Computed values

Compound; Space group; System; Theory; Remark; Result; experiment
Sc4AuHgC2; P-6m2; -; r²SCAN; -; DOS within ~0.2 eV of EF 0.635 states/eV per atom; -
orthorhombic Ba2SnWS6; Pmn21; -; SevenNet-l3i5 (machine-learned potential); doubtful: it relaxed to a cell whose proportions differ from the given one's by over 8%; "shear modulus (VRH average) 14.39 GPa; Hill-averaged Young's modulus 38.10 GPa; νH 0.324; longitudinal sound speed in the polycrystalline material 3.329 km/s; transverse acoustic velocity vT in polycrystalline form 1.698 km/s; Debye temperature from elastic constants 192.2 K"; -
monoclinic LaV2O6; C2/m; -; GGA-PBEsol; -; calculated energy band gap 0.00 eV; -
ZrO2; P42/nmc; +2.25% shear strain between [100] and [001]; vdW-DF; -; electron band mass 0.85 m_0; -
orthorhombic FeCuGe; Cmcm; at the lattice parameters of FeCuSi; HSEsol; -; total magnetic moment per atom 0.00 μB per atom; -
monoclinic Cu2In3Bi2; C2/m; -; GGA-PBEsol; -; calculated energy band gap 0.00 eV; -
MnPdNi; C2/m; at 7.5 GPa; PBEsol+DMFT; -; "maximum dynamically screened moment of a d shell in the paramagnetic state 3.741 μB; largest instantaneous d-electron local moment 3.862 μB"; -
tetragonal ordered AlSb0.5P0.5; I-42d; -; AM05; -; calculated energy band gap 0.76 eV; -
TiRu3; Imm2; -; PET-OMat-S (machine-learned potential); -; volume per atom 14.2 Å3/atom; -
tetragonal WPt4; I4/m; -1.2% (110) biaxial strain; GGA-PBEsol; -; volume per atom 14.8 Å3/atom; -
Ga4Te2SeS; R3m; -; PET-OMAD-S+D3(BJ) (machine-learned potential); -; volume per atom 24.6 Å3/atom; -
cubic PrVO3; Pm-3m; -; GGA-PBEsol; -; total magnetic moment per atom 0.51 μB per atom; -
hexagonal HfN (hafnium(III) nitride); P-62m; (0001) biaxial strain, ε∥ = +3%, ε⊥ = 0; r²SCAN; -; calculated energy band gap 0.00 eV; unstrained HfN (Fm-3m): band gap 0 eV (a metal, no gap)
CdHgZn4Se6; P3m1; -; HSE; -; volume per atom 25.2 Å3/atom; -
BiN2F5; Immm; +1.5% biaxial strain in the (100) plane; OFR2; -; calculated direct band gap 2.797 eV; -
CrAu2Ni; I-4m2; -1.2% uniaxial strain along [110]; r²SCAN; -; total magnetic moment per atom 0.00 μB per atom; -